| Formula | Symmetry | System | Theory | Result | experiment |
|---|---|---|---|---|---|
| HfBi | P4/nmm, No. 129 | - | r2SCAN+rVV10 | bulk modulus 43 GPa | - |
| ZrTiC | Imma | rich: C | DFT (r2SCAN) | surface energy of the lowest termination of the easiest face at the C-rich limit 1.90 J/m²; work function of the lowest termination of the easiest face at the C-rich limit 3.60 eV | - |
| GdIrAl₂ | Cmcm, No. 63 | - | DFT (r2SCAN) | energy of formation -0.9 eV/atom | - |
| Ni₂NbBO₆ | Pnma, No. 62 | (310)-oriented surface | DFT (r2SCAN) | surface energy 1.2 J/m2 | - |
| ordered Mg₀.₇₅Zn₀.₂₅Te | P-43m, No. 215 | - | hybrid DFT (HSE06) | calculated band gap 2.8 eV | - |
| Pd₆PtCu | Fm-3m, No. 225 | - | DFT (r2SCAN) | density 12.77 g/cm³; cohesive energy 4.32 eV/atom | - |
| Ca₂FeMoO₆ | P2₁/c, No. 14 | - | r2SCAN+U | net moment 0.0 μB/atom | saturation moment per atom = 0.37 μB (monoclinic double perovskite, ceramic, SQUID magnetometry) |
| V2RhIr5 | P4/mmm | - | DFT (r2SCAN) | shear modulus 223 GPa; Young's modulus 549 GPa | - |
| stannite-type AZTS | - | - | r2SCAN+rVV10 | density 4.86 g/cm³; energy above competing phases 27 meV/atom; cohesive energy 3.44 eV/atom | Ag2ZnSnS4 (pirquitasite, I-4): density = 4.822 g/cm³ (calculated from X-ray cell, X-ray diffraction) |
| LiTi₄N₅ | C2/m, No. 12 | - | DFT (r2SCAN) | adsorption energy of F by r2SCAN -1.726 eV | - |
| Cu₂CoO₄ | Fd-3m, No. 227 | (310)-oriented surface | r2SCAN+U+rVV10 | surface energy 1.5 J/m2 | - |
| Sc₄GeTe₃ | P6₃/mmc, No. 194 | - | DFT (r2SCAN) | energy of formation -1.3 eV/atom | - |
| Hg₂₄Cd₇CoSe₃₂ | Cm, No. 8 | - | r2SCAN+rVV10 | energy of formation -0.3 eV/atom | - |
| MgIn₈Ga₁₆Al₆TeO₄₈ | C2, No. 5 | no spin | r2SCANh | density 5.77 g/cm³ | - |
| LiAgSiF6 | P-31c | - | r2SCAN+rVV10 | electrons' distance to the next band at their edge 1.28 eV; holes' least distance to the next band, among the states near their edge 0.00 eV; hole mass in the lightest direction 3.61 mₑ; hole mass in the heaviest direction 7.28 mₑ; distance from the holes' edge to the other spin's 0.00 eV; holes' distance to the next band at their edge 0.00 eV | - |
| La3NbO7 | Cmcm | (110) surface | DFT (r2SCAN) | surface energy 0.9 J/m2 | - |